DFT results

[rev-vdW-DF2] rock-salt PbSe (Fm-3m), +3% uniaxial strain along [110], other dimensions held: total energy per atom referenced to zero strain = 6.627 meV atom⁻¹, σ_uniaxial (tensile > 0) = 2.383 GPa
[AM05] rock-salt tin(II) sulfide: mean atomic volume = 23.9 Å³ per atom [experiment: volume = 24.39 Å³/atom (diffraction)]
[vdW-DF-C09] rhombohedral Zr3Ge3N8 (R3) (remark: doubtful: it relaxed to a cell whose proportions differ from the given one's by over 8%): harmonic average of the effective mass of holes over crystal directions = 2.415 mₑ
[PBE+D3(BJ)] kochkarite (PbBi4Te7): CBM effective mass = 0.11 mₑ [experiment: electron mass = 0.29 m_e (298 K, effective carrier mass, strongly degenerate n-type, plasma-edge reflectivity)]
[TPSS] Hf2GeO6 (P-3m1): harmonic average of the effective mass of holes over crystal directions = 0.987 mₑ
[DFT-PBE] SrNi2As2 (P4/nmm) (remark: doubtful: it includes the strain energy of another functional's geometry): formation enthalpy = -0.63 eV/atom
[DFT (r2SCAN)] GaAl2As3 (P3m1): mean atomic volume = 22.8 Å³ per atom
[MACE-MPA-0 (machine-learned potential)] L12 Pt3Fe (Pm-3m) (remark: not the ground state): incompressibility = 248 GPa
[DFT-PBEsol] trigonal Cu4InGa3O8 (P-3m1), (10-10) biaxial strain, ε = -2%: total energy per atom referenced to zero strain = 10.91 meV atom⁻¹, mean in-plane stress σ∥ (positive = tensile) = -7.489 GPa
[r²SCAN+rVV10] orthorhombic BN (boron nitride) (Fmm2), -3% strain along the [010] axis, no transverse cell relaxation (remark: without LO-TO splitting): maximum zone-center phonon frequency (no LO-TO splitting) = 1364 cm-1 [experiment: unstrained BN (hexagonal, P63/mmc): highest zone-centre phonon = 1370 cm⁻¹ (Lorentz oscillator parameters from literature infrared data)]
[WC] hexagonal Sb2AlP3 (P-6m2): average DOS within approximately ±0.2 eV of the Fermi level = 0.300 states/eV per atom
[DFT (r2SCAN)] trigonal TiVS4 (P-3m1), lattice fixed to that of HfVS4: average DOS within approximately ±0.4 eV of the Fermi level = 0.397 states/eV per atom, degree of spin polarisation around EF = 73.84 %, highest spin moment of any atom = 1.236 Bohr magnetons
[DFT (r2SCAN)] TiNb3Ru6Al2 (P-3m1): a-axis lattice constant = 4.363 Å, lattice parameter c = 10.74 Å, density ρ = 9.257 g cm⁻³, mean NN distance = 2.662 Å
[rVV10] MoTi2Se6 (C2/m): mean atomic volume = 21.8 Å³ per atom
[DFT-PBE] CuAl2-type chromium diantimonide, treated as non-magnetic: a-axis lattice constant = 6.475 Å, lattice parameter c = 5.603 Å, density ρ = 8.355 g cm⁻³, mean NN distance = 2.805 Å [experiment: CrSb2 (loellingite, Pnnm): density = 7.24 g/cm³]
[MACE-MPA-0 (machine-learned potential)] GeSi2O6 (C2), +1.6% uniaxial strain along [100]: mean atomic volume = 13.7 Å³ per atom